Computed values

Calculations on rhombohedral MgInGaO₄ in R3m with SevenNet-l3i5+D3(BJ) (machine-learned potential) yield a volume of 11.8 Å³ per atom.
With r²SCAN, we obtain for Ti4Co5Ni in P4/mmm (+1% biaxial strain in the (110) plane) (remark: doubtful) a volume of 13.0 Å³ per atom.
With GFN1-xTB (tight binding), we obtain for germanium (Ge) a volume of 24.4 Å³ per atom. Experiment gives Ge (Fd-3m) a volume of 22.63 Å³/atom (diffraction).
With PBEsol, we obtain for orthorhombic Fe₃CoPdNi in Amm2 (-0.75% uniaxial strain along [001]) a volume of 11.6 Å³ per atom.